Calculated properties

formula	space group	method	remark	result	measured
thiospinel CuV2S4	-	LAK	-	unit-cell parameter a 10.008 Å	a = 9.808 Å (295 K, powder X-ray diffraction)
Ag2GeS3	Cmc2_1	rVV10	-	unit-cell parameter a 11.921 Å; lattice constant b 7.095 Å; c 6.581 Å	a = 11.79, b = 7.075, c = 6.342 Å (powder XRD refinement, on the paper's own axes)
rhombohedral CuFeO2	-	DFT (PBE)	-	unit-cell parameter a 3.060 Å; c 17.177 Å	a = 3.028, c = 17.094 Å (CsCl2I type)
L21 Ru2VGe	-	OFR2	-	unit-cell parameter a 5.963 Å	-
chalcocyanite (CuSO4)	-	rVV10	-	unit-cell parameter a 8.503 Å; lattice constant b 6.710 Å; c 4.918 Å	a = 8.396, b = 6.676, c = 4.827 Å (single crystal, 100 K, single-crystal X-ray diffraction, on the paper's own axes)
Pb5S2I6	C2/m	DFT (PBEsol)	-	unit-cell parameter a 14.316 Å; lattice constant b 4.407 Å; c 14.557 Å; interaxial angle β 98.19 deg	a = 14.338, b = 4.437, c = 14.552 Å (single crystal, single-crystal X-ray diffraction, on the paper's own axes)
cubic NbN	-	B3LYP	-	unit-cell parameter a 4.433 Å	a = 4.41 Å (NaCl type (B1))
antifluorite K2Se	-	LAK	-	unit-cell parameter a 7.660 Å	a = 7.68 Å (fluorite, X-ray diffraction)
In6S7	P2_1/m	r2SCAN0	-	unit-cell parameter a 9.127 Å; lattice constant b 3.888 Å; c 17.358 Å; interaxial angle β 101.91 deg	a = 9.088 Å (on the paper's own axes)
Heusler Ru2MnSi	Fm-3m	r2SCAN+D4	-	unit-cell parameter a 5.869 Å	a = 5.887 Å (L21, 298 K)
Mo2S3	P2_1/m	LAK	-	unit-cell parameter a 6.217 Å; lattice constant b 3.271 Å; c 8.909 Å; interaxial angle β 102.52 deg	-
Ba4Ga4SnSe12	P-42_1c	DFT (PBEsol)	-	unit-cell parameter a 13.621 Å; c 6.409 Å	a = 13.607, c = 6.51 Å (tetragonal)
RuGa2	Fddd	vdW-DF3-opt2	-	unit-cell parameter a 4.756 Å; lattice constant b 8.226 Å; c 8.713 Å	a = 8.19, c = 8.712 Å (orthorhombic TiSi2 type, ceramic, powder XRD, on the paper's own axes)
Ta5Ge3	I4/mcm	r2SCAN meta-GGA	-	unit-cell parameter a 6.626 Å; c 12.016 Å	a = 6.6, c = 12.01 Å (α, tetragonal)
CaFe4Sb12	Im-3	r2SCAN+D4	-	unit-cell parameter a 9.156 Å	a = 9.162 Å (filled skutterudite)
RbBa2P5O15	Pc	revPBE	-	unit-cell parameter a 9.010 Å; lattice constant b 7.589 Å; c 14.408 Å; interaxial angle β 128.70 deg	-
HoFeO3	Pnma	RPBE	-	unit-cell parameter a 5.678 Å; lattice constant b 7.734 Å; c 5.314 Å	a = 5.582, b = 7.585, c = 5.268 Å (orthorhombic perovskite, 7 K, Pnma setting, powder X-ray diffraction, on the paper's own axes)
CuSiO3·H2O	R-3	r2SCAN+U	-	unit-cell parameter a 14.592 Å; c 7.744 Å	a = 14.66, c = 7.83 Å (dioptase)
TaCl4	C2/m	DFT-LDA	-	unit-cell parameter a 11.387 Å; lattice constant b 6.652 Å; c 8.001 Å; interaxial angle β 131.92 deg	a = 11.898, b = 6.775, c = 8.145 Å (diffraction cell quoted from ICSD 402406, on the paper's own axes)
BaZnP2O7	P-1	r2SCAN+D4	-	unit-cell parameter a 5.298 Å; lattice constant b 7.281 Å; c 7.568 Å; unit cell angle ∠(b, c) 102.51 deg; interaxial angle β 92.29 deg; angle between the a and b axes 94.13 deg	-
Li2In2SiSe6	Cc	HSE06 hybrid DFT	-	unit-cell parameter a 12.763 Å; lattice constant b 7.477 Å; c 12.709 Å; interaxial angle β 109.72 deg	a = 12.621, b = 7.379, c = 12.58 Å (single crystal, 296 K, single-crystal diffraction, on the paper's own axes)
V2AlC MAX phase	P63/mmc	B3LYP	-	unit-cell parameter a 2.914 Å; c 12.999 Å	a = 2.91, c = 13.14 Å (powder, XRD)
Bi4GeTe7	P-3m1	RPBE	it relaxed far from the starting structure	unit-cell parameter a 4.453 Å; c 29.728 Å	a = 4.36, c = 23.92 Å (powder XRD)
β-Ga2O3	C2/m	HSE06 hybrid DFT	-	unit-cell parameter a 12.294 Å; lattice constant b 3.047 Å; c 5.814 Å; interaxial angle β 103.78 deg	a = 4.982, c = 13.433 Å (298 K, on the paper's own axes)
cubic Laves phase LaPt2	-	RPBE	-	unit-cell parameter a 7.919 Å	a = 7.776 Å (C15)
B6P	R-3m	optB88-vdW	-	unit-cell parameter a 5.995 Å; c 11.851 Å	a = 5.99, c = 11.84 Å (rhombohedral)
LiSrAlF6 (LiSAF)	-	revPBE+D3	-	unit-cell parameter a 5.150 Å; c 10.322 Å	a = 5.084, c = 10.21 Å (LiCaAlF6 type)
rhombohedral LaAlO3	R-3c	revTPSS	-	unit-cell parameter a 5.366 Å; c 13.110 Å	a = 3.78 Å (perovskite)
Cr2SiO4	Fddd	HSEsol	-	unit-cell parameter a 5.631 Å; lattice constant b 9.650 Å; c 11.065 Å	a = 5.701, b = 9.585, c = 11.165 Å (diffraction, on the paper's own axes)
perovskite ErFeO3	-	PBE+U	-	unit-cell parameter a 5.621 Å; lattice constant b 7.682 Å; c 5.277 Å	a = 5.593, b = 7.602, c = 5.269 Å (295 K, powder XRD, on the paper's own axes)
zircon-type LuPO4	I4_1/amd	HSEsol	-	unit-cell parameter a 6.761 Å; c 5.916 Å	a = 6.792, c = 5.954 Å (zircon)
erlichmanite (OsS2)	-	DFT (PBEsol)	-	unit-cell parameter a 5.601 Å	a = 5.61 Å (pyrite)